DFT results

Within RPBE, NdPO4 (space group P21/c) is found to have an E_form of -2.78 eV/atom. Experimentally, NdPO4 (P21/c) has a formation enthalpy of -3.394 eV/atom (monazite, powder, 298.15 K, high temperature drop solution calorimetry).

Within DFT (r2SCAN), Heusler Pd2HfAl is found to have an a-axis lattice constant of 6.379 Å. In experiments on it, a = 6.367 Å (295 K, powder X-ray diffraction).

GdCd4O(BO3)3 (space group Cm) was studied in DFT (r2SCAN), where its Gd spin moment equals 6.66 Bohr magnetons.

Within vdW-DF3-opt2, CsCl-type HfRh is found to have a Rh spin moment of 0.00 Bohr magnetons.